Calculated properties

BaGa2B2O7 (Cmcm) | r2SCAN | formation energy: -2.57 eV per atom
HoCo2Ge2 (I4/mmm) | r2SCAN | formation energy: -0.56 eV per atom
Na2PdTe2 (Cmc21) | r2SCAN+rVV10 | formation energy: -0.78 eV per atom
Li4Mn3FeO8 (R-3m) | r2SCAN+U | formation energy: -2.05 eV per atom
KNa3Al4Ge4O16 (P21) | r2SCAN | formation energy: -2.44 eV per atom
FeRh14Zn (Amm2) | r2SCAN | formation energy: -0.04 eV per atom
Ba2PdGa3Ge4 (P-4m2) | r2SCAN | formation energy: -0.47 eV per atom
La2NiZn7 (P-4m2) | r2SCAN | formation energy: -0.33 eV per atom
SrCo2O4 (P21/m) | r2SCAN+U | formation energy: -1.78 eV per atom
SrRhGe2 (Cmcm) | r2SCAN | formation energy: -0.70 eV per atom
V7As4 (C2/m) | r2SCAN | formation energy: -0.54 eV per atom
Zn2(PO4)(OH) (zinc hydroxyphosphate) (Pnnm) | r2SCAN | formation energy: -1.92 eV per atom
SrAg4In (F-43m) | r2SCAN | formation energy: -0.22 eV per atom
Rb2USCl5 (I4mm) | r2SCAN+U | formation energy: -1.99 eV per atom
Co3Sn5Sb (P2/m) | r2SCAN | formation energy: 0.08 eV per atom
Zr6VRh5 (Immm) | r2SCAN | formation energy: -0.68 eV per atom
Ac3PtO6 (P2/m) | r2SCAN | formation energy: -2.91 eV per atom
Ni5Ir4 (I4/mmm) | r2SCAN | formation energy: 0.02 eV per atom
Sc5Zn3 (P4/mmm) | r2SCAN | formation energy: -0.29 eV per atom
TbTe3 (terbium tritelluride) (Cmcm) | r2SCAN+rVV10 | formation energy: -1.10 eV per atom; vs measured: formation enthalpy -386.7 kJ/mol, or -1.002 eV/atom (powder, 298 K, EMF of concentration cells)
LaY2Cu6 (P6/mmm) | r2SCAN | formation energy: -0.21 eV per atom
CaMg3Pd4 (P4/mmm) | r2SCAN | formation energy: -0.66 eV per atom
KNiPuS3 (Cmcm) | r2SCAN | formation energy: -1.49 eV per atom
AmIBr (Pnma) | r2SCAN+rVV10 | formation energy: -1.89 eV per atom